Computed values

compound; symmetry; case; theory; remark; result; measured
Ru2TaTi; Fm-3m, cubic; -; revPBE; -; mean Fermi velocity 3.338 10⁵ m/s; -
Ba2O6RuSn; P4/mmm, tetragonal; -2% [100] uniaxial strain; revTPSS; -; net moment 0.2 μB/atom; -
MgZnO2; R-3m; -; hybrid DFT (HSE06); -; computed band gap 4.1 eV; MgZnO2 (alloy, P63mc): band gap = 4.5 eV (film)
monoclinic HfO2; P21/c, monoclinic; +1% isotropic strain within the (001) plane; DFT-PBE; -; volume 12 Å³/atom; unstrained HfO2 (P21/c): volume = 11.53 Å³/atom (diffraction)
cubic As2O3; -; -; DFT (LDA); -; computed smallest direct gap 4.016 eV; band gap = 4.0 eV (senarmontite type)
AlIn5P6; Cm, monoclinic; -3% [001] uniaxial strain; MACE-MPA-0 (machine-learned potential); -; "energy relative to the unstrained cell 6.550 meV/atom; uniaxial stress, positive in tension -2.760 GPa"; -
Ag2AuSn; P3m1, trigonal; +0.5% isotropic strain within the (0001) plane; MACE-MPA-0 (machine-learned potential); -; volume 20 Å³/atom; -
CaO3Ti; R3m, rhombohedral; -; DFT (r2SCAN); -; hole mass (harmonic mean over directions) 1.234 m_e; -
1T-NiTe2; P-3m1; -; DFT (LDA); -; "density of states within about 0.2 eV of the Fermi level 0.524 states/eV per atom; mean Fermi velocity 6.113 10⁵ m/s"; -
F4NaY; R-3m, rhombohedral; -; GW (G₀W₀@PBE); -; computed smallest direct gap 10.16 eV; -
AuBiF4; Cmmm, orthorhombic; -; PET-MAD-S 1.6+D3(BJ) (machine-learned potential); -; energy of formation -1.7 eV/atom; -
Ge2NbSi2Ti3; Pmmm, orthorhombic; -1.5% [001] uniaxial strain; DFT-PBE; -; volume 16 Å³/atom; -
CNTi4; I-4m2, tetragonal; +1% [100] uniaxial strain; PET-MAD-S 1.6 (machine-learned potential); -; volume 13 Å³/atom; -
S2Se2TiZr; Pm, monoclinic; +1.2% isotropic strain within the (100) plane; DFT-PBEsol; doubtful; density of states within about 0.2 eV of the Fermi level 0.132 states/eV per atom; -
AlInGa2S6; R3; +3% uniaxial strain along [11-20]; PBE+D3; -; mean electron mass 0.10 m_e; -
C3VWZr; P3m1, trigonal; -; PET-OMAD-S (machine-learned potential); -; elastic constant C44 205.5 GPa; -
O6Pb2TaZr; P4/mmm, tetragonal; -; DFT (r2SCAN); -; "lattice constant a 5.821 Å; lattice constant c 4.108 Å; density 9.336 g/cm³; mean distance to the nearest neighbour 2.197 Å; shortest distance from Ta to its first shell of neighbours 1.998 Å; longest distance from Ta to its first shell of neighbours 2.054 Å"; -
AlAs3Ni4; P-6m2, hexagonal; -; DFT-PBEsol; -; "lattice constant a 3.611 Å; lattice constant c 9.748 Å; density 7.340 g/cm³; mean distance to the nearest neighbour 2.388 Å; shortest distance from Ni to its first shell of neighbours 2.359 Å; longest distance from Ni to its first shell of neighbours 2.474 Å"; -
GeSi2; P3m1, trigonal; -1% [0001] uniaxial strain; Tersoff (force field); -; volume 21 Å³/atom; -
Co3Mg2O5; Imm2, orthorhombic; -; DFT (r2SCAN); -; net moment 0.9 μB/atom; -
Al6BGaSb8; P-42m, tetragonal; -; PET-OMAD-S (machine-learned potential); -; "elastic constant C44 37.10 GPa; Poisson's ratio (Hill average) 0.274; Vickers hardness (empirical estimate) 4.398 GPa; longitudinal speed of sound in a polycrystal 4.509 km/s; transverse speed of sound in a polycrystal 2.517 km/s; elastic Debye temperature 276.5 K"; -
CuGaSSe; Cc; -; PET-OMat-S+D3(BJ) (machine-learned potential); -; volume 20 Å³/atom; -
Ga3P2Sb; P3m1; -; LDA+SOC; doubtful: it includes the strain energy of another functional's geometry; energy of formation -0.2 eV/atom; -
AlGaSb2; P-4m2, tetragonal; under 2 GPa; HSE06@PBE; -; computed smallest direct gap 1.146 eV; -
C2GeO6; C2, monoclinic; -; DFT-PBE; -; hole mass (harmonic mean over directions) 2.063 m_e; -
Pb2CdSn3Te6; P4/mmm; -1% uniaxial strain along [110]; DFT-PBEsol; -; "lattice constant a 4.428 Å; lattice constant c 18.82 Å; density 7.417 g/cm³; mean distance to the nearest neighbour 3.073 Å; shortest distance from Sn to its first shell of neighbours 3.072 Å; longest distance from Sn to its first shell of neighbours 3.180 Å"; -
Ga4NP2Sb; P-4m2, tetragonal; -; PW91; -; computed band gap 0.0 eV; -
MnCoPtNi; Pmmm; +1.5% biaxial strain in the (001) plane; DFT (LDA); -; "density of states within about 0.2 eV of the Fermi level 1.182 states/eV per atom; mean Fermi velocity 2.586 10⁵ m/s; spin polarisation near the Fermi level 34.12 %; largest spin moment on one atom 2.617 μB"; -
Al8Co3Ni4Rh; P4/mmm, tetragonal; -; DFT (LDA); -; density of states within about 0.4 eV of the Fermi level 0.503 states/eV per atom; -
4H-Si; -; -; AM05; -; volume 20 Å³/atom; Si (Fd-3m): volume = 20.02 Å³/atom (diffraction)
GePt4Si; P-6m2, hexagonal; -; DFT-PBE; -; density of states within about 0.2 eV of the Fermi level 0.446 states/eV per atom; -
cubic CdSe; F-43m, cubic; -3% [001] uniaxial strain; vdW-DF-C09; without LO-TO splitting; top optical phonon 181 cm-1; unstrained CdSe (zincblende, F-43m): zone-centre TO phonon = 169 cm⁻¹ (300 K)